DFT results

PBEsol run on AgInSe2 (space group R-3m) finished: calculated energy gap = 0.0 eV; vs experiment: AgInSe2 (chalcopyrite, I-42d): band gap 1.24 eV (300 K)
HSE06@PBE run on zircon-type LuPO4, under 12 GPa finished: calculated energy gap = 8.6 eV; vs experiment: LuPO4 (I41/amd) at ambient pressure: band gap 8.3 eV
HSEsol run on NaNbO3 (space group No. 161) finished: calculated energy gap = 4.0 eV; vs experiment: NaNbO3 (perovskite, Pbcm): band gap 3.3 eV
PBEsol run on SnGeO4 (space group No. 119), (100) plane strained biaxially by -4.5% finished: calculated energy gap = 1.9 eV
r2SCAN run on alpha-AlF3 (space group R-3c) finished: calculated energy gap = 8.8 eV; vs experiment: band gap 11.0 eV (approximate value)
rev-vdW-DF2 run on TaNi2 (space group No. 139), +2% axial strain in the [110] direction finished: calculated energy gap = 0.0 eV
HSEsol run on Cs2TeI6 (space group No. 225), under 1.5 GPa finished: calculated energy gap = 1.7 eV; vs experiment: Cs2TeI6 (Fm-3m) at ambient pressure: optical gap 1.52 eV (optical)
LDA run on double perovskite Ba2MgWO6 finished: calculated energy gap = 2.8 eV
GW (G0W0@PBE) run on half-Heusler ScPtSb finished: calculated energy gap = 0.8 eV
PBE0@PBE run on Ga2AlAs3 (space group Imm2) finished: calculated energy gap = 2.3 eV
PBE run on NbRuNiAl (space group P4mm) finished: calculated energy gap = 0.0 eV
PBEsol run on Cs2GeCl6 (space group Fm-3m) finished: calculated energy gap = 2.2 eV